compound  symmetry  system  measured  theory  remark  result
rhombohedral Hg₆S₃Se₂Te  No. 160  -  -  PBEsol  -  volume 28.1 Å³/atom
orthorhombic Co₇Ni₅  No. 25  uniaxial strain ε = +3% along [001]  -  PBEsol  -  volume 10.5 Å³/atom
tetragonal CrIn₂O₆  No. 121  at the lattice parameters of In₂MoO₆  -  r2SCAN0  -  computed band gap 3.67 eV
GaAl3P3As  R3m  -  -  HISS+SOC  -  computed smallest direct gap 2.224 eV; hole mass (harmonic mean over directions) 0.308 m_e
triclinic Br₅N₂P  No. 1  -  -  SCAN+rVV10  doubtful  hole mass (harmonic mean over directions) 1.853 m_e
orthorhombic O₂Se  No. 26  -  O2Se (P42/mbc): volume 14.65 Å³/atom (173 K, diffraction)  PET-OMAD-S+D3(BJ) (machine-learned potential)  -  volume 13.5 Å³/atom
trigonal AuNiPd₂Sn₂  No. 156  -  -  HSE06  -  formation energy -0.43 eV/atom
FeGe2  I4/mcm  +1.5% uniaxial strain along [001]  unstrained FeGe2 (I4/mcm): ordered moment 1.2 μB (for Fe)  LAK  -  density of states within about 0.2 eV of the Fermi level 0.362 states/eV per atom; spin polarisation near the Fermi level 7.58 %; largest spin moment on one atom 2.535 μB; energy relative to the unstrained cell 1.912 meV/atom; uniaxial stress, positive in tension 2.719 GPa
tetragonal CdMgS₂  No. 122  -  -  HSE06  -  computed band gap 3.24 eV
hexagonal AgNiS₂  No. 194  biaxially strained by +2.25% in the (0001) plane, cell otherwise fixed  -  PBEsol+SOC  -  density of states within about 0.2 eV of the Fermi level 0.692 states/eV per atom
monoclinic CoFeNi₆Pt₆  No. 8  -  -  r2SCAN  -  density of states within about 0.4 eV of the Fermi level 0.864 states/eV per atom; spin polarisation near the Fermi level -57.08 %; largest spin moment on one atom 3.266 μB
tetragonal Al₈Fe₄Hf  No. 139  10 GPa  -  TASK  -  density of states within about 0.4 eV of the Fermi level 0.407 states/eV per atom; spin polarisation near the Fermi level -29.07 %; largest spin moment on one atom 1.856 μB
Lu2Sc3Ga2N7  I4mm  -  -  r2SCAN  -  hole mass (harmonic mean over directions) 0.340 m_e
FeRhAu  P4/nmm  -  -  LDA (VWN)  -  density of states within about 0.2 eV of the Fermi level 1.057 states/eV per atom; spin polarisation near the Fermi level -8.95 %; largest spin moment on one atom 2.646 μB
CuSbAs2  I-42d  -3% biaxial strain in the (001) plane  -  HSE06  -  computed band gap 0.00 eV
trigonal O₃Sr₂Zn  No. 164  -  -  PBEsol+D3(BJ)  -  formation energy -2.31 eV/atom